Ga5As3Sb2 [R3m] was studied in DFT-PBE, where its volume equals 26.3 Å³/atom.
Within DFT-PBE, Suzuki-type MgLi6Cl8 is found to have a formation energy of -1.94 eV/atom.
Within DFT-HSE06, titania [Pca21] (on the lattice of ZrO2) is found to have a computed smallest direct gap of 3.708 eV. In experiments on unstrained TiO2 (anatase, I41/amd), the smallest direct gap is 3.5 eV.
Within DFT-PBEsol, Ga4InAs5 [I-4m2] (-2% biaxial strain in the (110) plane) (remark: doubtful: the gap is so narrow that the bands may be inverted) is found to have a mean electron effective mass of 0.02 m_e.
ScTaInAs [Pmmn] was studied in DFT-PBEsol, where its formation energy equals -0.29 eV/atom.
Within DFT-PBEsol, Hf2WNbO8 [Cm] (on the lattice of NbWTi2O8) is found to have a density of states within about 0.4 eV of the Fermi level of 0.181 states/eV per atom.
AlF3 [Pm-3m] (+3% uniaxial strain along [001]) was studied in DFT-PBEsol, where its density equals 2.901 g/cm³, its mean distance to the nearest neighbour equals 1.813 Å, its shortest distance from F to its first shell of neighbours equals 1.798 Å, its longest distance from F to its first shell of neighbours equals 1.858 Å and its mean transverse strain equals -0.319 %. In the lab, unstrained AlF3 (trigonal, R-3c) shows a density of 3.1 g/cm³.
Within vdW-DF-C09, magnesium germanium nitride [R-3m] (+1% biaxial strain in the (0001) plane) is found to have an energy relative to the unstrained cell of 3.207 meV/atom and a mean in-plane stress, positive in tension of 5.122 GPa.
wurtzite cadmium(II) telluride [P63mc] (-1% biaxial strain in the (0001) plane) was studied in DFT-PBEsol, where its lowest optical phonon at the zone centre (negative if imaginary) equals 26.83 cm⁻¹.
CsCl-type caesium auride (-2% uniaxial strain along [110]) was studied in B3LYP, where its computed smallest direct gap equals 2.591 eV.
Within PBE+U, monoclinic double perovskite CoPb2TeO6 [P21/c] is found to have a volume of 13.3 Å³/atom. Experimentally, CoPb2TeO6 (Fm-3m) has a volume of 12.82 Å³/atom (diffraction).
Within DFT-PBE, an isolated sheet of In2Te2S is found to have a density of states within about 0.2 eV of the Fermi level of 0.368 states/eV per atom.
cobalt diantimonide [Pa-3] was studied in DFT-PBEsol, where its formation energy equals -0.08 eV/atom. As measured, CoSb2 (P21/c) has a formation enthalpy of -54 kJ/mol (298 K).
Zn4CdS5 [I-4m2] (+2% biaxial strain in the (110) plane) was studied in Stillinger-Weber (force field), where its volume equals 21.1 Å³/atom.
rock salt hafnium monocarbide [Fm-3m] was studied in LDA (VWN), where its density of states within about 0.2 eV of the Fermi level equals 0.147 states/eV per atom.
Within DFT (LDA), BaSrCuO3 [Imm2] (remark: doubtful: it includes the strain energy of another functional's geometry) is found to have a formation energy of -2.28 eV/atom.